First-principles data

ordered Cd1.5Zn6.5AuSe6Te3 (P1, triclinic), well-separated dopants
functional: PBEsol
remark: doubtful: the reference from which the result counts may be unsound
pair interaction energy (negative = attractive): 0.008 eV

InNTi2 MAX phase, Nb replacing In, 1 of 8 replaced
functional: PBEsol
DOS within ~0.4 eV of EF: 0.580 states/eV per atom

NaBeSb (P4/nmm)
functional: HSE06
atomic volume: 21.3 Å³/atom
measured: NaBeSb (P63/mmc): volume 23.10 Å³/atom (diffraction)

AlBiO3, (100) slab, film thickness ~8 Å, plane indexed on the ordered lattice, Sc replacing the outermost Bi atoms
functional: HSEsol
valence band maximum below the vacuum level: 6.69 eV

Hf3PdRu2, (101) slab, ≈12-Å-thick layer, film plane {310} in the underlying cubic frame, outermost Ru exchanged for Fe
functional: HSE06
calculated band gap: 0.00 eV

KOsOBr4 (C2/m)
functional: HSE06+D3(BJ)
remark: doubtful: it includes the strain energy of another functional's geometry
E_form: -0.98 eV/atom

Bi4Cl4S2SeTe (Cm, monoclinic)
functional: LDA
direction-averaged hole mass mh (harmonic mean): 1.558 m_0

Al3In3NP5 (P3m1, trigonal), Ga replacing Al (site 1 of 3), 1 of 9 replaced
functional: PBE0
calculated largest gap near EF: 0.955 eV
calculated energy gap between occupied and unoccupied states: 0.955 eV